[HSE06@PBE] hafnium zirconium oxide HfZr3O8 [Pmm2]: computed band gap = 6.18 eV
[HSE06@PBE] cubic AlSb, under biaxial strain of +3% in the (110) plane: computed band gap = 1.29 eV; vs measured: unstrained AlSb (cubic, F-43m): band gap = 1.62 eV (298 K)
[DFT-PBEsol] barium zirconium tin oxide Ba4Zr3SnO12 [P4/mmm], under biaxial strain of +2% in the (001) plane: computed band gap = 2.69 eV
[HSE06@PBE] calcium zinc nitride Ca2ZnN2 [I4/mmm], under biaxial strain of +2.4% in the (001) plane: computed band gap = 1.90 eV; vs measured: unstrained Ca2ZnN2 (crystalline Ca2ZnN2, I4/mmm): band gap = 1.6 eV (powder)
[hybrid DFT (HSE06)] BiAs5Se2Te7, sheet: computed band gap = 0.90 eV
[r2SCAN+rVV10] TaW2MoS8 [Pmm2]: computed band gap = 0.00 eV
[B3LYP] CdHgBr2I2 [P-4m2], -1% uniaxial strain along [110]: computed band gap = 2.45 eV
[DFT-PBE] NbMoAl10 [R-3], -3% uniaxial strain along [0001]: computed band gap = 0.00 eV
[DFT (LDA)] PtZrAs2Br2 [Pm], constrained to the ZrPtP2Br2 lattice: computed band gap = 0.00 eV
[DFT-PBEsol] Ag2Co3 intermetallic [R-3m]: computed band gap = 0.00 eV
[GW (G0W0@PBE)] Li4SrSe2I2 [P4/mmm]: computed band gap = 3.85 eV
[HSEsol] TaBaNO2 [P4/mmm]: computed band gap = 1.41 eV; vs measured: TaBaNO2 (alloy, Pm-3m): band gap = 2.0 eV
[hybrid DFT (HSE06)] zirconium telluride ZrTe2 [P-3m1]: computed band gap = 0.00 eV
[HSE06@PBE] tungsten molybdenum oxide W2MoO9 [Cmmm]: computed band gap = 1.83 eV
[hybrid DFT (HSE06)] Cd2AsCl [P3m1], at a pressure of 4.5 GPa: computed band gap = 0.00 eV
[DFT-PBEsol] tungsten molybdenum nitride WMoN [I41md]: computed band gap = 0.00 eV
[HSE06@PBE] sodium oxide NaO [Immm]: computed band gap = 3.84 eV
[hybrid DFT (HSE06)] PbSi5Ge6 [Cm]: computed band gap = 0.53 eV
[DFT-PBE] Mg3CTe [Pm-3m], under biaxial strain of -1.2% in the (001) plane: computed band gap = 0.64 eV
[HSEsol] CPH6F, sheet: computed band gap = 5.55 eV
[DFT (r2SCAN)] TaGaCaSrO6 [I-4], under biaxial strain of +3.6% in the (001) plane: computed band gap = 4.59 eV
[GW (G0W0@LDA)] PbSiC2 [P-4m2], constrained to the SnSiC2 lattice: computed band gap = 1.72 eV
[DFT-PBE] hafnium titanium oxide HfTiO4 [Pmn21], at a pressure of 5 GPa: computed band gap = 2.16 eV; vs measured: HfTiO4 (orthorhombic, Pbcn): optical gap = 3.42 eV (film, annealed, indirect allowed transition, XPS Hf:Ti 0.38:0.62, optical absorption)
[DFT (LDA)] Ba2AlNbO6 [Fm-3m]: computed band gap = 3.06 eV
[HSE06@PBE] forsterite (Mg2SiO4) [Pnma]: computed band gap = 6.73 eV; vs measured: optical gap = 7.5 eV (forsterite, single crystal, onset of absorption, possibly excitonic, band gap may be higher, optical transmission)
[hybrid DFT (HSE06)] CuAu-type GaInAs2, at a pressure of 1.5 GPa: computed band gap = 0.87 eV; vs measured: Ga0.5In0.5As (alloy, F-43m): band gap = 0.72 eV (polycrystal, 300 K, direct, n = 5e16 to 2.5e18 cm-3, photoconductivity)
[WC] Pb2SeTe [Pmc21]: computed band gap = 0.36 eV; vs measured: PbSe0.5Te0.5 (alloy, Fm-3m): band gap = 0.3 eV (300 K, optical gap)
[LDA (VWN)] TiSn3S2Se6 [P-3m1]: computed band gap = 0.00 eV
[PBE+D3(BJ)] tetragonal LaOBiS2: computed band gap = 0.88 eV; vs measured: band gap = 1.0 eV (tetragonal layered, CeOBiS2 type, powder, diffuse reflectance)
[AM05] GeBi4Te7 [P-3m1]: computed band gap = 0.40 eV; vs measured: band gap = 0.22 eV (0 K, intrinsic conductivity against temperature)
[GW (G0W0@PBEsol)] RbAuSe [Cmcm]: computed band gap = 2.84 eV
[DFT (r2SCAN)] tungsten molybdenum sulfide WMoS4 [Pm]: computed band gap = 0.00 eV; vs measured: WMoS4 (alloy, P63/mmc): band gap = 1.4 eV (photoluminescence at ambient conditions)